When BeZn4S3Te2 (R3m) (+1% biaxial strain in the (10-10) plane) is calculated with r²SCAN, the calculated band gap is 0.84 eV.

When scheelite-type AgIO4 is calculated with LAK, the volume is 14.7 Å³ per atom. In the lab, it shows a volume of 14.51 Å³/atom (diffraction).

When W2MoPt (P4/mmm) is calculated with GGA-PBEsol, the bulk modulus is 313 GPa.

We ran DFT-LDA on orthorhombic Hf2ZrAu3Ag3Zn3 (Imm2) (remark: doubtful: it includes the strain energy of another functional's geometry) and found that its formation energy is -0.34 eV per atom.